Calculated properties

DFT (r2SCAN) predicts that Sc2Ni4AlGe3 in P-4m2, #115 has a calculated band gap of 0.00 eV.

hybrid DFT (HSE06) predicts that C11H9ClN4O4 in P-1, #2 has a calculated band gap of 3.31 eV.

hybrid DFT (HSE06) predicts that Rb4CrSe4 in P42/nmc, #137 has a calculated band gap of 1.88 eV.

r²SCAN+rVV10 predicts that LiBa2LaTe4 in P2/m has a calculated band gap of 1.25 eV.

DFT (r2SCAN) gives LiNbOsGe in F-43m, #216 a calculated band gap of 0.49 eV.

In experiments on TlMo6Se8 (R-3), the band gap is 0 eV (Chevrel, PbMo6S8 type, a metal, no gap). DFT (r2SCAN) gives TlMo6Se8 in R-3, #148 a calculated band gap of 0.00 eV.

r²SCAN+U predicts that FeBO3 (iron borate) in P21/c, #14 has a calculated band gap of 2.72 eV.

Experimentally, CrSe2 (1H (trigonal prismatic) monolayer, P63/mmc) has a band gap of 0.75 eV (monolayer, film, nanostructure, scanning tunneling spectroscopy). r²SCAN+rVV10 predicts that 2H-chromium diselenide has a calculated band gap of 0.37 eV.